DFT results

Within HISS, ZnAl2Se4 (I-42m) (+2% biaxial strain in the (110) plane) is found to have a volume of 24.6 Å³/atom. In experiments on unstrained ZnAl2Se4 (I-4), the volume is 23.58 Å³/atom (diffraction).
Within PET-MAD-S 1.6 (machine-learned potential), tetragonal CaK₂MgP₂ (P4̄m2) is found to have a volume of 28.0 Å³/atom.
monoclinic Ba₂HN₂ (C2/c) (+1% isotropic strain within the (001) plane) was studied in r²SCAN+SOC, where its volume equals 21.0 Å³/atom.
tetragonal At₂Cs₂I₂Pb (I4/mmm) (1.5 GPa) was studied in HISS, where its volume equals 50.3 Å³/atom.
monoclinic ordered Cd₀.₂₅Zn₀.₇₅S₀.₇₅Te₀.₂₅ (Cm) (uniaxial strain ε = +1.5% along [100]) was studied in WC, where its volume equals 23.1 Å³/atom.
monoclinic ordered GaAs₀.₂Sb₀.₈ (Cm) was studied in DFT (LDA), where its volume equals 26.6 Å³/atom.
Within MS2, tetragonal AcAgOSe (P4/nmm) is found to have a volume of 20.7 Å³/atom.
Mg2Cd2HgSe5 (Imm2) was studied in r²SCAN+SOC, where its volume equals 27.8 Å³/atom.